First-principles data

TaAg in P4/nmm
functional: r2SCAN meta-GGA
ρ<sub>calc</sub>: 13.53 g cm⁻³
mean nearest-neighbour (NN) spacing: 2.793 Å
length of lattice vector a: 3.403 Å
unit-cell edge length c: 6.121 Å
⟨d⟩ from the Ta site to its 14 NNs: 3.038 Å

MgHgAl<sub>4</sub>O<sub>8</sub> in F-43m
functional: PBE0@PBE
calculated E<sub>g</sub> (direct): 4.802 eV

GaAlSb2 in Cm
functional: DFT (PBE)
remark: doubtful: the gap is so narrow that the bands may be inverted
direction-averaged hole mass m<sub>h</sub> (harmonic mean): 0.080 m0

Hf<sub>6</sub>CN<sub>5</sub> in P-3m1
functional: r2SCAN meta-GGA
length of lattice vector a: 3.209 Å
unit-cell edge length c: 15.67 Å
ρ<sub>calc</sub>: 13.70 g cm⁻³
mean nearest-neighbour (NN) spacing: 2.256 Å
shortest Hf nearest-neighbour distance: 2.248 Å
longest Hf–neighbour distance in the first coordination sphere: 2.310 Å

bcc Fe in Im-3m
functional: revPBE
DOS near E<sub>F</sub> (about ±0.2 eV): 0.981 states/eV per atom
average Fermi velocity: 3.819 10⁵ m/s
spin polarization near the Fermi level: 43.87 %
largest local magnetic moment (spin contribution): 2.283 Bohr magnetons
experiment: ordered moment 2.2 μB (bcc, for Fe, 0 K, neutron diffraction)

Zr4SSeTe6 in Pm, no. 6
functional: rev-vdW-DF2
volume per atom: 28.1 Å3/atom

face-centered cubic Mo
functional: DFT (PBE)
DOS near E<sub>F</sub> (about ±0.2 eV): 1.196 states/eV per atom
average Fermi velocity: 5.671 10⁵ m/s

ZrNi<sub>3</sub> in Pm-3m
functional: DFT (PBEsol)
incompressibility: 192 GPa

HfTiS4 in P-3m1, +2% biaxial strain in the (0001) plane
functional: r2SCAN+D3(BJ)
calculated E<sub>g</sub> (direct): 0.581 eV

NbMoSe<sub>4</sub> in P-6m2
functional: rSCAN
DOS near E<sub>F</sub> (about ±0.2 eV): 0.447 states/eV per atom

EuGe<sub>4</sub>Si<sub>2</sub> in Cmcm
functional: PBE+U
length of lattice vector a: 4.632 Å
length of lattice vector b: 10.77 Å
unit-cell edge length c: 12.12 Å

PbZrO3 in P4mm
functional: DFT (PBEsol)
volume per atom: 14.4 Å3/atom
experiment: PbZrO3 (Pbam): volume 14.25 Å³/atom (300 K, diffraction)

TiPt3Si3Ge in Pm, -2% uniaxial strain along [010]
functional: DFT (PBEsol)
DOS near E<sub>F</sub> (about ±0.2 eV): 0.577 states/eV per atom

In<sub>2</sub>O<sub>2</sub>Te in I4/mmm
functional: revTPSS
remark: doubtful: it includes the strain energy of another functional's geometry
ΔH<sub>f</sub>: -0.94 eV per atom

SiMoN2F4 in Amm2
functional: HSE06@PBE
calculated energy gap: 3.79 eV

GaIn<sub>6</sub>P<sub>7</sub> in R3m, -0.8% (0001) biaxial strain
functional: DFT (PBEsol)
volume per atom: 24.4 Å3/atom